[LDA] orthorhombic CdVO3 (space group Cmcm): atomic volume = 15.7 Å^3/atom; vs expt.: CdVO3 (Pnma): volume = 13.39 Å³/atom (diffraction)
[HSE06] Ni2AuCu3 (space group P4/mmm): atomic volume = 12.3 Å^3/atom
[r²SCAN] rhombohedral SrCu2Zn (space group R-3m): atomic volume = 20.6 Å^3/atom
[PET-OMAD-S (machine-learned potential)] cubic ZrPdSi (space group F-43m): atomic volume = 18.3 Å^3/atom
[HSE06] AgCuZnSiTe3Se (space group P1): atomic volume = 27.1 Å^3/atom
[r²SCAN] Ba2SnS4 (space group P21/m): atomic volume = 30.1 Å^3/atom; vs expt.: Ba2SnS4 (Pna21): volume = 29.54 Å³/atom (diffraction)
[PBEsol] Sn3Ge5 (space group P-43m): atomic volume = 27.1 Å^3/atom
[PBEsol] hexagonal HfTiZn4Al2 (space group P-6m2): atomic volume = 15.8 Å^3/atom
[optB86b-vdW] BaMgPdCd (space group R3m): atomic volume = 27.6 Å^3/atom
[EAM (force field)] L10 CoPt (space group P4/mmm): atomic volume = 12.9 Å^3/atom; vs expt.: volume = 13.34 Å³/atom (diffraction)
[r²SCAN] Zr4Ti2AgIn (space group Pm): atomic volume = 20.4 Å^3/atom
[optPBE-vdW] monoclinic ZrMnAu4 (space group C2/m): atomic volume = 18.4 Å^3/atom
[PBEsol] cubic ordered CoSi0.75Ge1.25 (space group P-43m): atomic volume = 13.8 Å^3/atom
[PBEsol] monoclinic Ta2Zr (space group C2/m): atomic volume = 19.2 Å^3/atom
[PET-MAD-S 1.6 (machine-learned potential)] monoclinic PdPt (space group C2/m): atomic volume = 15.2 Å^3/atom
[PBEsol] BaCdSe2O6 (space group R-3): atomic volume = 16.2 Å^3/atom; vs expt.: BaCdSe2O6 (Pnma): volume = 16.10 Å³/atom (273 K, diffraction)
[LDA] monoclinic CH5NO2 (space group Pc): atomic volume = 7.8 Å^3/atom
[LDA] hexagonal NbAuAl (space group P6_3/mmc): atomic volume = 16.1 Å^3/atom
[r²SCAN] MgTlF3 (space group Pm-3m): atomic volume = 13.6 Å^3/atom
[SG4] trigonal Sn6STe5 (space group P-3m1), at 4 GPa: atomic volume = 27.3 Å^3/atom
[SevenNet-0 (machine-learned potential)] cubic CsInF3 (space group Fm-3m): atomic volume = 21.7 Å^3/atom
[PBEsol] rhombohedral BaHfTe3 (space group R-3c): atomic volume = 33.7 Å^3/atom
[r²SCAN] Pt3In (space group Cmmm): atomic volume = 16.3 Å^3/atom; vs expt.: Pt3In (Pm-3m): volume = 15.86 Å³/atom (diffraction)
[rMS-RPBEl] hexagonal MoNi2 (space group P6/mmm): atomic volume = 12.0 Å^3/atom